Calculated properties

When Zr<sub>3</sub>Hf<sub>2</sub>N<sub>5</sub> (010) (Immm, No. 71) (9.1 Å thick) is calculated with PET-OMat-S (machine-learned potential), the surface energy σ is 1.1 J/m2.
We ran PET-OMat-S (machine-learned potential) on a neutral Hg-on-Mg antisite (8-fold site) in Mg5Hg3 (P63/mcm) (32-atom cell, Mg-rich) and found that its defect formation energy is 1.1 eV.
We ran DFT (PBEsol) on antifluorite Rb2O (Fm-3m) and found that its a is 6.701 Å, its crystal density is 4.127 g/cm3, its nearest-neighbor distance averaged over all atoms is 2.902 Å and its average distance from Rb to its 4 nearest neighbors is 2.902 Å. When it is measured, a = 6.742 Å (cubic) and the density is 4 g/cm³ (cubic, 298 K).
We ran DFT (PBEsol) on Ge substituting for Ga in GaAlO3 (R3c) (1 in 8) and found that its net μ<sub>spin</sub> per cell is 0.925 μB and its maximum local spin moment is 0.293 μB.
When the neutral v<sub>Si</sub> defect in α-diplatinum silicide (in the platinum-rich limit, using a cell of 24 atoms) is calculated with PET-OMat-S (machine-learned potential), the defect formation energy is 0.1 eV.
When a 2D sheet of Hf<sub>3</sub>S<sub>4</sub>Se<sub>2</sub> is calculated with MS2, the electron affinity (EA) is 5.1 eV.
We ran PBE+D4 on rock-salt potassium fluoride (001) (8.1 Å thick) and found that its valence band maximum below the vacuum level is 5.9 eV. In the lab, KF (Fm-3m) shows an ionisation energy of 10.44 eV (photoelectric threshold).
When a 2D sheet of BiSbTe<sub>3</sub> is calculated with DFT (PBE), the electron affinity (EA) is 4.5 eV.
When the neutral Te<sub>Se</sub> defect (site 4 of 4) in Mo<sub>4</sub>S<sub>3</sub>Se<sub>4</sub>Te (Cm, No. 8) (24 atoms/cell) is calculated with HSE06@PBE, the computed width of the largest electronic gap close to E<sub>F</sub> is 1.051 eV and the computed energy gap between occupied and unoccupied states is 1.051 eV.
When Ni<sub>2</sub>LaGe<sub>2</sub> (100) (I4/mmm, No. 139) (8.3 Å thick) is calculated with DFT (PBEsol), the E<sub>vac</sub> − E<sub>F</sub> is 3.9 eV.
We ran r²SCAN+D3(BJ) on a neutral Cd vacancy in CdZnTe2 (R3m) (28-atom cell) (remark: doubtful: the moment doesn't fit the electron count, so bands are partly filled on this k-mesh) and found that its net μ<sub>spin</sub> per cell is 0.754 μB and its maximum local spin moment is 0.088 μB.
We ran DFT (PBE) on a neutral C interstitial in WTi3C4 (R-3m) (32-atom cell, from the pure elements) and found that its defect formation energy is 4.6 eV.
When NbMoAs<sub>2</sub> (10-10) (P-3m1, No. 164) (5.8 Å thick) is calculated with DFT (PBEsol), the computed band gap is 0.0 eV.
We ran r2SCAN meta-GGA on NiBaS<sub>2</sub> (100) (P4/nmm, No. 129) (6.5 Å thick) (remark: doubtful: it includes the strain energy of another functional's geometry) and found that its surface energy σ is 0.7 J/m2.
When the N<sub>O</sub> defect (site 6 of 6) in NbTaO<sub>5</sub> (P2/m, No. 10) (10% N-doped) is calculated with DFT (PBE) (remark: doubtful: the moment doesn't fit the electron count, so bands are partly filled on this k-mesh), the net μ<sub>spin</sub> per cell is 0.714 μB and the maximum local spin moment is 0.357 μB.
We ran SCAN on rock-salt tin monoselenide and found that its computed energy gap between occupied and unoccupied states is 0.030 eV.
When orthorhombic tantalum(V) nitride is calculated with DFT (PBEsol), the enthalpy of formation is -1.2 eV atom⁻¹. Measurements on it find a formation enthalpy of -849.8 kJ/mol (powder, high-temperature oxide melt drop solution calorimetry).
When Al<sub>4</sub>Ni<sub>3</sub> (001) (C2/m, No. 12) (4.5 Å thick) is calculated with DFT (PBEsol), the nearest-neighbor distance averaged over all atoms is 2.379 Å, the geometric slab thickness excluding atomic radii is 2.861 Å and the minimum nearest-neighbour distance is 2.370 Å.
We ran r2SCAN meta-GGA on the (100) surface of VRh2Sn (I4/mmm) (8.0 Å film) (remark: doubtful) and found that its E<sub>vac</sub> − E<sub>F</sub> is 4.3 eV.
We ran PBE+D3(BJ) on VPBr (P6<sub>3</sub>mc, No. 186) (remark: doubtful) and found that its near-Fermi-level density of states (DOS, window half-width ≈ 0.4 eV) is 0.661 states/eV per atom and its spin polarisation near the Fermi level is -6.93 %.
We ran DFT (PBEsol) on Tl (thallium metal) (Im-3m, No. 229) and found that its mean Fermi speed is 12.16 10⁵ m/s.
We ran PET-OMat-S (machine-learned potential) on MgAs2O6 (C2/m) and found that its bulk modulus B<sub>0</sub> is 55 GPa.
We ran DFT (PBEsol) on the neutral v<sub>In</sub> defect in Al<sub>2</sub>InScO<sub>6</sub> (R3, No. 146) (40 atoms/cell) and found that its mean outward relaxation of the nearest neighbours around the defect is 0.133 Å and its maximum change in position of a host atom is 0.183 Å.
When a sheet of SnGeS2 (Pmc21) (1 layer) is calculated with HSE06@PBE, the computed minimum direct energy gap is 2.308 eV.